GGA-PBEsol run on LiZnSi (F-43m, no. 216) finished: atomic volume = 16.1 Å³/atom
r²SCAN run on Cu3NbSe3S (R3m, no. 160) finished: atomic volume = 22.2 Å³/atom
rev-vdW-DF2 run on pilsenite (Bi4Te3) finished: atomic volume = 35.8 Å³/atom; vs observed: volume 34.22 Å³/atom (diffraction)
r²SCAN run on Li2MgSiTe4 (I-4, no. 82) finished: atomic volume = 30.9 Å³/atom
r²SCAN run on Y2Zr3O9 (P1, no. 1) finished: atomic volume = 12.5 Å³/atom
r²SCAN run on CsRb(N3)2 (P4/nbm) finished: atomic volume = 20.1 Å³/atom
r2SCAN+rVV10 run on HfSeIBr (Pnma, no. 62) finished: atomic volume = 31.8 Å³/atom
r2SCAN+rVV10 run on La2(N2)(CN2) (R-3m, no. 166) finished: atomic volume = 16.5 Å³/atom
r²SCAN run on BeSiN2 (Pmc21, no. 26) finished: atomic volume = 8.3 Å³/atom; vs observed: BeSiN2 (Pna21): volume 8.36 Å³/atom (diffraction)
r²SCAN run on Mo6RuAs (Pm-3, no. 200) finished: atomic volume = 15.1 Å³/atom
r2SCAN+D4 run on ordered BiBr0.25Cl0.75 (Cm, no. 8) finished: atomic volume = 32.9 Å³/atom
GGA-PBE run on BaAg (Cmcm, no. 63) finished: atomic volume = 37.0 Å³/atom; vs observed: BaAg (Pnma): volume 35.86 Å³/atom (diffraction)
r2SCAN+rVV10 run on ZnIBr (Cc, no. 9) finished: atomic volume = 32.5 Å³/atom
r²SCAN run on Ti8Nb2Al2Sn3 (P-6m2) finished: atomic volume = 17.7 Å³/atom
GGA-PBE run on CaMg2Cd2 (P4/mbm, no. 127) finished: atomic volume = 25.1 Å³/atom
r2SCAN+rVV10 run on Sn2TeI2 (R-3m, no. 166) finished: atomic volume = 37.1 Å³/atom
r²SCAN run on LiBi(CO3)2 (R-3, no. 148) finished: atomic volume = 11.0 Å³/atom
GGA-PBE run on PaRuGa2 (Cmcm) finished: atomic volume = 18.5 Å³/atom
r²SCAN run on Pb(N3)Br (Pnma, no. 62) finished: atomic volume = 19.1 Å³/atom
r2SCAN+U run on CuCo3O4 (Cmce, no. 64) finished: atomic volume = 9.7 Å³/atom
r2SCAN+rVV10 run on CsAlTe2 (I4/mcm) finished: atomic volume = 36.5 Å³/atom
r2SCAN+rVV10 run on BaSrYH7 (Cm, no. 8) finished: atomic volume = 13.9 Å³/atom
r2SCAN+rVV10 run on SeCl4 (Fd-3m, no. 227) finished: atomic volume = 29.0 Å³/atom; vs observed: SeCl4 (C2/c): volume 27.18 Å³/atom (diffraction)
r2SCAN+rVV10 run on nitratine (NaNO3) finished: atomic volume = 11.8 Å³/atom; vs observed: volume 12.28 Å³/atom (diffraction)
r²SCAN run on Ba2EuS7 (C2) finished: atomic volume = 26.1 Å³/atom
r²SCAN run on Ti2N (P-3m1, no. 164) finished: atomic volume = 12.3 Å³/atom; vs observed: Ti2N (I41/amd): volume 12.58 Å³/atom (diffraction)
r²SCAN run on La3AlP (Cmcm, no. 63) finished: atomic volume = 32.4 Å³/atom
r2SCAN+rVV10 run on Cs2CeBr6 (P-31m, no. 162) finished: atomic volume = 45.7 Å³/atom
r²SCAN run on YCuO3 (P63/mmc, no. 194) finished: atomic volume = 12.2 Å³/atom
r²SCAN run on TlY2O2 (I4/mmm, no. 139) finished: atomic volume = 20.6 Å³/atom
HSE06+D3 run on InAlCl4 (I41/a) finished: atomic volume = 30.5 Å³/atom; vs observed: InAlCl4 (Pnma): volume 29.78 Å³/atom (298 K, diffraction)
r²SCAN run on CuGa5Se8 (P-42m, no. 111) finished: atomic volume = 23.9 Å³/atom